First-principles data

AgCuTi [P3m1]; EAM (force field); volume 16.1 Å³ per atom
zinc indate [Fd$\bar{3}$m], lattice parameters set to ZnGa$_{2}$O$_{4}$ values; revPBE; calculated lowest direct band-gap energy E$_{dir}$ 2.404 eV
rock salt lithium chloride [Fm$\bar{3}$m]; PBEsol; volume 16.4 Å³ per atom; vs lab value: volume = 17.00 Å³/atom (diffraction)
magnesite (magnesium carbonate); PBE; formation energy per atom -2.04 eV per atom; vs lab value: formation enthalpy = -1095.8 kJ/mol (298 K)